- B₄Mn₄Y (space group P4₂/nmc): r2SCAN largest atomic moment 2.36 μB, magnetisation 1.16 T, size of the spin polarisation at Fermi level 29 %, lead of parallel spins over the best other order 13 meV per magnetic atom
- α-MnTe (space group P63/mmc): HSE06 volume 25.0 Å³ per atom [experiment: volume = 25.70 Å³/atom (300 K, diffraction)]
- Ruddlesden–Popper F₂Fe₂O₅Sr₃, double counting: following, kelvin: 600: PBEsol+DMFT at 600 K, paramagnetic paramagnet's largest lasting local moment along one axis by DMFT 4.6 μB, largest instantaneous local moment along one axis by DMFT 4.67 μB
- CsKHgTe2 (space group I-4m2): r2SCAN density 5.14 g/cm³, cohesive energy 2.09 eV/atom
- Sr2FeH6 (space group Fm-3m), gap: G0W0, wavelength: 589, thickness: 500: an independent-particle absorption spectrum (r2SCAN, shifted to G0W0's gap) calculated height of the onset of absorption above the band gap 0.46 eV, spread of the onset of absorption between polarisations 0.00 eV
- Mn7Pd9 (space group I4/mmm): r2SCAN largest atomic moment 4.17 μB, magnetisation 0.22 T, size of the spin polarisation at Fermi level 28 %, lead of parallel spins over the best other order -149 meV per magnetic atom
- AgCl₄Ga (space group P4̄2c): r2SCAN volume 29.9 Å³ per atom
- Hg₂MnPt₃Se₆ (space group P3̄m1): r2SCAN density 9.80 g/cm³, energy above competing phases 10 meV/atom, cohesive energy 3.52 eV/atom, states at Fermi level 0.24 per eV per atom
- Cu₃La₅O₁₁ (space group P4/mmm): PBE volume 13.9 Å³ per atom
- α-MnSe (space group Fm-3m): r2SCAN+rVV10 net moment 0.00 μB per atom
- HfO₃Pb (space group R3c): r2SCAN net moment 0.00 μB per atom
- Ge₂Te₂TlZr₂ (space group I4/mmm): r2SCAN shear modulus 19 GPa, Young's modulus 51 GPa
- Cs₃FeS₃ (space group C2/m): r2SCAN+rVV10 volume 33.5 Å³ per atom
- LuPt4Al (space group I4/mmm): r2SCAN volume 15.9 Å³ per atom
- CoFe₂Se₄ (space group Pban), element: Fe: PBEsol+U+V mean U by linear response 5.62 eV, mean V to the ligands by linear response 0.46 eV, d share of the valence-band top by PBEsol+U+V 8 %
- N₃VZn₂ (space group Cmc2₁): derived from the RPA on formation and cohesion (on PBEsol's orbitals) formation energy per N atom by the RPA -0.78 eV
- U3Ir4Ge4 (space group Immm): r2SCAN largest atomic moment 2.21 μB, magnetisation 0.00 T, size of the spin polarisation at Fermi level 0.0 %, lead of parallel spins over the best other order -30.8 meV per magnetic atom
- MgPo (space group F-43m): r2SCAN calculated band gap 1.74 eV
- Ac₄Cu₃O₁₂Te (space group P1̄): r2SCAN volume 13.2 Å³ per atom
- Co₅Na₃O₈ (space group R3̄m): r2SCAN+U density 5.45 g/cm³, energy above competing phases 15 meV/atom
- ClKO₄ (space group I4₁/a): r2SCAN energy of formation -0.72 eV per atom [experiment: ClKO4 (orthorhombic, Pnma): formation enthalpy = -433.5 kJ/mol (298 K)]
- AuCs₂F₆K (space group P4/m): r2SCAN calculated band gap 1.05 eV
- As₂LaRh₂ (space group P4/nmm): r2SCAN largest atomic moment 0.35 μB, magnetisation 0.00 T, size of the spin polarisation at Fermi level 0.0 %, lead of parallel spins over the best other order -0.5 meV per magnetic atom
- Cs2KGdH6 (space group Fm-3m): PBE energy of formation -0.26 eV per atom